{"compound": "Ru4NiPdAl4", "space_group": "Amm2", "system": "-1.5% uniaxial strain along [001], other dimensions held", "method": "DFT (r2SCAN)", "computed VBM–CBM gap [eV]": 0.00}
{"compound": "BeMgSi2As4", "space_group": "I-4", "method": "DFT (r2SCAN)", "computed VBM–CBM gap [eV]": 1.48}
{"compound": "ThNa2Rb2O4", "space_group": "C2/m", "method": "DFT (PBEsol)", "computed VBM–CBM gap [eV]": 1.98}
{"compound": "L12 Mn3Ge", "system": "-2% equibiaxial strain in (001)", "method": "optB86b-vdW", "computed VBM–CBM gap [eV]": 0.00, "experimental value": "unstrained Mn3Ge (phase not stated): band gap 0 eV (a metal, no gap)"}
{"compound": "Ruddlesden–Popper Ti3Sr4O10", "system": "-1% equibiaxial strain in (001)", "method": "LC-ωPBE+SOC", "computed VBM–CBM gap [eV]": 8.68, "experimental value": "Ti3Sr4O10 (I4/mmm): band gap 3.39 eV (film, 49.3 nm, in the basal plane, ellipsometry and reflectivity)"}
{"compound": "ZnAg2SiSTe3", "space_group": "Cm", "system": "using the Ag2CdSiSTe3 cell parameters", "method": "hybrid DFT (HSE06)", "computed VBM–CBM gap [eV]": 0.88}
{"compound": "In2GaAlP4", "space_group": "Cm", "system": "-2.4% biaxial strain in the (100) plane", "method": "GW (G0W0@HSE06)", "computed VBM–CBM gap [eV]": 1.83, "experimental value": "unstrained Al0.25Ga0.25In0.5P (alloy, F-43m): band gap 2.25 eV (disordered alloy, at direct-indirect crossover composition)"}
{"compound": "Ni2LaP2", "space_group": "I4/mmm", "system": "+1% equibiaxial strain in (001)", "method": "AM05", "computed VBM–CBM gap [eV]": 0.00, "experimental value": "unstrained Ni2LaP2 (I4/mmm): band gap 0 eV (a metal, no gap)"}
{"compound": "NaMgBO3", "space_group": "P-1", "method": "WC", "computed VBM–CBM gap [eV]": 4.05}
{"compound": "nine-layer rhombohedral RuBaO3", "system": "under uniaxial strain of -0.8% in the [0001] direction", "method": "r2SCAN+SOC", "computed VBM–CBM gap [eV]": 0.00}
{"compound": "Sn2TeSe5S", "space_group": "Cm", "method": "HSE06+D3(BJ)", "computed VBM–CBM gap [eV]": 0.55}
{"compound": "Pb2YSbO6", "space_group": "C2/m", "system": "sheared by +1.5% between the [001] and [010] axes", "method": "DFT-LDA", "computed VBM–CBM gap [eV]": 2.21}
{"compound": "LuYLi6As4", "space_group": "C2/m", "method": "DD-RSH-CAM+SOC", "computed VBM–CBM gap [eV]": 0.54}
{"compound": "Ni6GeAs", "space_group": "P4/mmm", "method": "hybrid DFT (HSE06)", "computed VBM–CBM gap [eV]": 0.00}
{"compound": "Au3RbTe2", "space_group": "P-3m1", "method": "WC", "computed VBM–CBM gap [eV]": 1.57}
{"compound": "Pt4Ni6LiAu", "space_group": "I4/mmm", "method": "TM", "computed VBM–CBM gap [eV]": 0.00}
{"compound": "AlGaScN3", "space_group": "P3m1", "system": "-0.75% equibiaxial strain in (0001)", "method": "DSH", "computed VBM–CBM gap [eV]": 2.81}
{"compound": "K2AuI", "space_group": "Fm-3m", "method": "ωB97X", "computed VBM–CBM gap [eV]": 6.84}
{"compound": "Sn2AgIrMg4", "space_group": "P-6m2", "method": "hybrid DFT (HSE06)", "computed VBM–CBM gap [eV]": 0.00}
{"compound": "ordered Sn0.125Si0.875", "space_group": "Pm", "method": "B1WC", "remark": "doubtful", "computed VBM–CBM gap [eV]": 0.57}
{"compound": "Mg2HgZn3Se6", "space_group": "P3m1", "method": "hybrid DFT (HSE06)", "computed VBM–CBM gap [eV]": 1.44}
{"compound": "Nb2H", "space_group": "C222", "method": "vdW-DF-cx", "computed VBM–CBM gap [eV]": 0.00}
{"compound": "K2ScBO4", "space_group": "I-4", "method": "DFT (PBEsol)", "computed VBM–CBM gap [eV]": 3.93}
{"compound": "SnCdPbS3", "space_group": "P3m1", "method": "HISS", "computed VBM–CBM gap [eV]": 1.10}